First-principles data

Compound; Space group; System; Functional; Result; observed
clinopyroxene CaZnGe2O6; -; -; G0W0 with the Bethe-Salpeter equation (from r2SCAN); "lowest direct exciton energy (G0W0+BSE) 5.11 eV; calculated exciton binding energy included in the optical gap 0.46 eV"; -
Y3Rh2Si3; Cmcm; -; DFT-r2SCAN; "mass per unit volume 6.04 g/cm3; ΔE vs. competing phases 5 meV/atom; E_coh 5.71 eV atom⁻¹; total DOS at the Fermi energy 0.47 per eV per atom"; -
scheelite-type potassium tetraoxotechnetate(VII); -; -; DFT-HSE06; "calculated smallest direct gap 4.72 eV; calculated SOC-corrected band gap 4.72 eV"; -
Mg3SeS2; Cmc21; gap: HSE06, wavelength: 589, thickness: 500; DFT-r2SCAN; calculated Kane energy EP of the lowest direct interband transition 3.95 eV; -
magnesium bismuthate; P42/mnm; spin polarization neglected; DFT-r2SCAN; calculated band gap 0.10 eV; Bi2MgO6 (trirutile, P42/mnm): band gap = 1.66 eV (powder, UV-Vis diffuse reflectance)
Na5InS4; P21/m; -; DFT-r2SCAN; ion-clamped dielectric constant (r²SCAN) 3.72; -
MnRuP; P-62m; -; DFT-r2SCAN; "energy lowering from the most stable collinear to a non-collinear spin structure 3.3 meV per magnetic atom; frozen-geometry noncollinear (NCL) energy gain 0.0 meV per magnetic atom; noncoplanar stabilization energy relative to the most stable coplanar or collinear spin configuration 0.0 meV per magnetic atom; stabilisation energy of the lowest-energy order found (collinear or non-collinear) with respect to the candidate's own magnetic order 3.3 meV per magnetic atom; ΔE = E(FM) − E(lowest order, noncollinear included) 3 meV per magnetic atom"; -
BaSe2S; P21; -; DFT-r2SCAN; "mass per unit volume 4.93 g/cm3; ΔE vs. competing phases 1 meV/atom; E_coh 3.77 eV atom⁻¹"; -
BaO; F-43m; -; DFT-r2SCAN; V/N 26.0 Å^3/atom; -
BaTiN2; Cmce; -; DFT-r2SCAN; V/N 17.8 Å^3/atom; -
Hg5Ga2Se8; I-4m2; -; r2SCAN+rVV10; "elongation of the Wulff polyhedron 1; equilibrium crystal shape (ECS) flatness 1.13; area fraction of the dominant facet family in the Wulff shape 47 %; area-averaged γ of the equilibrium crystal shape (ECS) 0.36 J/m^2; formation energy at a particle size of 5 nm -0.314 eV atom⁻¹; sphericity of the Wulff shape 0.93"; -
vanadyl arsenate; P21/c; neutral vacancy on the oxygen sublattice, at the O-rich extreme; DFT-r2SCAN; formation enthalpy 2.06 eV; -
MnPd2; Pnma; (001) surface plane; DFT-r2SCAN; work function φ 4.21 eV; -
Si; Ia-3; -; DFT-r2SCAN; V/N 18.4 Å^3/atom; volume = 18.26 Å³/atom (diffraction)
KZnSb; P63/mmc; -; r2SCAN+rVV10; "elongation of the Wulff polyhedron 1; equilibrium crystal shape (ECS) flatness 1.22; area fraction of the dominant facet family in the Wulff shape 40 %; area-averaged γ of the equilibrium crystal shape (ECS) 0.55 J/m^2; formation energy at a particle size of 5 nm -0.369 eV atom⁻¹; sphericity of the Wulff shape 0.96"; -
PtGeTe; P213; -; DFT-HSE06; "calculated smallest direct gap 0.87 eV; calculated SOC-corrected band gap 0.51 eV"; -
Ta2Nb3C4; C2/m; -; DFT-r2SCAN; formation enthalpy -0.67 eV atom⁻¹; -
Ir2GaB2; I4/mmm; -; DFT-r2SCAN; total magnetic moment per atom 0.00 μ_B/atom; -
Sc4N; C2/c; -; r2SCAN+rVV10; "shear modulus 39 GPa; E 101 GPa"; -
La3Cu4; Immm; -; DFT-r2SCAN; formation enthalpy -0.16 eV atom⁻¹; -
CaLaFeVO6; Pc; -; DFT-r2SCAN; "elongation of the Wulff polyhedron 1.03; equilibrium crystal shape (ECS) flatness 1.036; area-averaged γ of the equilibrium crystal shape (ECS) 1.13 J/m^2; formation energy at a particle size of 5 nm -2.790 eV atom⁻¹; sphericity of the Wulff shape 0.95"; -
CuInSnS4; Imma; -; DFT-HSE06; calculated smallest direct gap 1.49 eV; CuInSnS4 (I-4): band gap = 1.4 eV (nanostructure, UV-vis absorption)
Cu2HfSe3; C2/m; -; an optimally tuned hybrid (PBE-based); "tuned short-range exact-exchange admixture 31.2 %; position variance ⟨r²⟩ − ⟨r⟩² of the tuning Wannier function 2.50 Å²"; -
zinc blende GeSi; -; silicon-site rhodium; r2SCAN, against HSE06's band edges; "EC − ED 0.73 eV; acceptor level above the VBM 0.74 eV; min(ET − EV, EC − ET) for the deepest defect level 0.37 eV"; -